First-principles data

## LuGa$_3$(NO$_2$)$_4$(NO$_3$)$_{16}$ (I$\bar{4}$), (110) face
r²SCAN+rVV10 results
surface energy: 0.18 J/m²

## Ti6IrZn (Pm-3), (312) surface
r2SCAN meta-GGA results
surface energy: 2.05 J/m²

## Pb$_4$(CO$_3$)I$_6$·H$_2$O (P2$_1$/m), (001) face
r²SCAN+rVV10 results
semilocal ionisation energy: 5.58 eV
semilocal electron affinity: 3.15 eV

## Sc5Ni2Ga5 (C2/m)
r2SCAN meta-GGA results
volume: 17.3 Å³ per atom

## orthorhombic MgSiN$_2$ (Pna2$_1$)
r2SCAN meta-GGA results
volume: 10.6 Å³ per atom

## cubic BaF$_2$
r²SCAN+rVV10 results
net magnetic moment: 0.00 μB per atom

## Ni3Pt4Zn (I4/mmm)
r2SCAN meta-GGA results
density: 15.85 g/cm³
energy above competing phases: 8 meV/atom
cohesive energy: 5.02 eV/atom
states at Fermi level: 0.75 per eV per atom

## chalcopyrite ZnSiAs$_2$
r²SCANh results
volume: 21.4 Å³ per atom

## Rb$_7$O$_3$F (Cmcm)
HSE06 hybrid DFT results
calculated band gap: 2.34 eV

## Fe7Au (Im-3m)
r2SCAN meta-GGA results
volume: 12.7 Å³ per atom

## Tl$_3$InS$_2$ (C2/m)
r²SCAN+rVV10 results
density: 7.67 g/cm³
energy above competing phases: 72 meV/atom
cohesive energy: 3.05 eV/atom
states at Fermi level: 0.09 per eV per atom

## orthorhombic Fe$_3$B
r2SCAN meta-GGA results
shear modulus: 107 GPa
Young's modulus: 274 GPa
experiment: Fe3B (amorphous): Young's modulus = 185 GPa (at magnetic saturation)

## Sr$_3$Sb$_2$Te$_2$S$_4$ (R$\bar{3}$m)
r²SCAN+rVV10 results
net magnetic moment: 0.00 μB per atom

## Hf$_3$SiO$_8$ (I$\bar{4}$2m)
r²SCAN+rVV10 results
mean surface energy of the equilibrium shape: 1.86 J/m²
share of the equilibrium shape on its main form of face: 28 %
flatness of the equilibrium shape: 1.07
elongation of the equilibrium shape: 1
sphericity of the equilibrium shape: 0.955
formation energy of a 5 nm particle: -3.485 eV per atom

## HoCuPb (P6$_3$/mmc)
r2SCAN meta-GGA results
bulk modulus: 78 GPa

## Sr$_4$Ti$_3$O$_{10}$ (I4/mmm)
G0W0 with spin-orbit coupling results
calculated band gap: 3.71 eV
experiment: Sr4Ti3O10 (I4/mmm): band gap = 3.39 eV (film, 49.3 nm, in the basal plane, ellipsometry and reflectivity)

## Al$_2$SbAs (P$\bar{4}$m2)
HSE06 hybrid DFT results
calculated band gap: 1.33 eV

## Zn$_7$AlSn$_8$As$_{16}$ (I$\bar{4}$), (105) face
r2SCAN meta-GGA results
surface energy: 0.63 J/m²

## Ta2GaN (P63/mmc), dilute Os solute
r2SCAN meta-GGA results
heat of solution of Os: 0.98 eV
heat of solution of Os at saturation: 1.82 eV
change of volume by one atom of Os: 1.7 Å³

## Cu$_2$MgSiSeS$_3$ (Cm)
HSE06 hybrid DFT results
volume: 19.7 Å³ per atom

## Cs24Cr7O25(SO3) (P1)
HSE06 hybrid DFT results
remark: the magnetic order is undecided
net magnetic moment: 0.03 μB per atom

## MgHg$_4$Te$_5$ (P3m1), (10$\bar{1}$0) face
r²SCAN+rVV10 results
surface energy: 0.26 J/m²

## Mn$_{23}$B$_6$ (Fm$\bar{3}$m), (111) face
r2SCAN meta-GGA results
remark: on the second side of (111), with the saddle 0.22 eV below the gas
barrier to splitting gaseous H2O in r2SCAN: 0.00 eV

## Y$_7$CdZr$_8$N$_{16}$ (P$\bar{1}$)
r2SCAN meta-GGA results
bulk modulus: 213 GPa